Simulation summary

Crystal	Symmetry	System	expt.	Functional	Remark	Result
rhombohedral InGeTe2	R-3m	-	-	LDA	-	ΔEf -0.17 eV atom⁻¹
tetragonal ordered Hf0.125Zr0.875O2	I-4m2	-	-	r²SCAN	-	ΔEf -3.72 eV atom⁻¹
rhombohedral barium manganese fluoride BaMnF6	R-3m	-	-	r²SCAN	-	ΔEf -3.37 eV atom⁻¹
hexagonal CaTa2CN2	P63/mmc	-	-	r²SCAN	-	B0 245 GPa
Sn7Te2Cl10	P1	-	-	Meep, on r²SCAN+rVV10 with the gap of HSE06	-	wire grid polarizer contrast ratio at 193 nm 20.1 dB; wire-grid polarizer transmittance at 193 nm 27 %
monoclinic potassium gallium telluride KGaTe2	C2/c	-	-	r²SCAN+rVV10	-	theoretical density 4.31 g/cc; cohesive energy per atom 3.06 eV atom⁻¹
perovskite sodium magnesium hydride	-	-	volume = 11.38 Å³/atom (diffraction)	r²SCAN	-	average volume per atom 11.0 A^3/atom
Nb3Tc4Ga2	I4/mmm	-	-	PBEsol	-	square-wire resistivity ρ (w = 8 nm, T = 300 K) 27.3 uOhm cm
tetragonal ruthenium rhodium silicide RuRh2Si4	I41/a	-	-	HSE06	-	theoretical VBM–CBM gap 0.36 eV
rhombohedral hafnium molybdate	R-3	-	-	r²SCAN+rVV10	-	theoretical VBM–CBM gap 4.14 eV
monoclinic SrHfV2WO11	Cc	-	-	r²SCAN	-	theoretical direct gap Eg^dir 3.23 eV
trigonal BaNi8 intermetallic	P-3	element: Ba	-	a learned potential, harmonic, on a structure that the potential relaxed and DFT didn't	-	frequency of the softest zone-centre optic mode with a machine-learning interatomic potential (negative when imaginary) -18 cm^-1; ML-potential frequency of the top Gamma-point phonon excluding the LO shift 298 cm^-1; lowest cell-doubling zone-boundary phonon frequency (MLIP, imaginary modes shown as negative) -18 cm^-1; frequency of the most unstable phonon mode with a machine-learned interatomic potential (negative, or 0 if all modes are stable) -18 cm^-1; MLIP maximum phonon frequency 303 cm^-1
Ba4Mo6O19	I23	-	-	PBEsol, Reuss's bound at 300 K	-	PBEsol-calculated K_Reuss at 300 K 112.2 GPa
hexagonal strontium nickel gallium silicide Sr16NiGa4Si27	P-6m2	wavelength: 633, thickness: 10	-	r²SCAN+rVV10, for the best-conducting or the mean polarisation	above a zero of ε1 at 1.96 eV that is too damped to count	energy ħω_pl of the lowest plasma resonance (highest-conductivity or mean polarisation) 13.39 eV
NbV3O10	P4/n	-	-	Meep, on r²SCAN+U with the gap of HSE06	-	wire grid polarizer contrast ratio at 248 nm 37.9 dB; wire-grid polarizer transmittance at 248 nm 42 %
orthorhombic yttrium niobium nitride YNb2N4	Cmcm	-	-	r²SCAN	-	theoretical density 6.70 g/cc; energy above the convex hull of competing phases -86 meV per atom; cohesive energy per atom 6.62 eV atom⁻¹; density of states at the Fermi level 0.17 per eV per atom
CsKMgBr2Cl2	Pmc21	temperature: 300	-	Boltzmann equation in PET-MAD, on a structure that the potential relaxed and DFT didn't	-	average κL at 300 K (MLIP, BTE) 0.49 W m-1 K-1; largest eigenvalue of the κl tensor at 300 K (MLIP + BTE) 0.77 W m-1 K-1; κL along the lowest-κ direction at 300 K (MLIP, BTE) 0.34 W m-1 K-1; κph anisotropy ratio (max/min, 300 K, MLFF + BTE) 2.26; direction-averaged LTC in the isotopically pure limit at 300 K (MLP-based phonon BTE) 0.49 W m-1 K-1; MLIP-predicted mean relative line width of the phonon modes at 300 K from the Peierls-Boltzmann equation 7.64 %
trigonal ordered Ga0.5Al0.5N	P3m1	-	-	HSE06	-	theoretical direct gap Eg^dir 4.21 eV; theoretical band gap including spin-orbit coupling 4.20 eV
monoclinic GeW2O6	C2/c	-	-	r²SCAN+U	-	net magnetic moment μ 0.00 Bohr magnetons per atom
tetragonal scandium tantalum carbide ScTa4C4	I4/m	-	-	PBEsol	-	ΔEf -0.76 eV atom⁻¹
triclinic calcium palladium platinum oxide Ca6Pd3PtO12	P-1	-	-	Meep, on r²SCAN with the gap of HSE06	-	wire grid polarizer contrast ratio at 193 nm 36.1 dB; wire-grid polarizer transmittance at 193 nm 24 %
Sc3AlO	Pm-3m	-	-	r²SCAN	-	ΔEf -1.56 eV atom⁻¹
Be3GeS5	C2221	-	-	r²SCAN	-	ΔEf -0.91 eV atom⁻¹
tetragonal Na2CuAsS4	I-4	-	-	r²SCAN	-	theoretical VBM–CBM gap 1.57 eV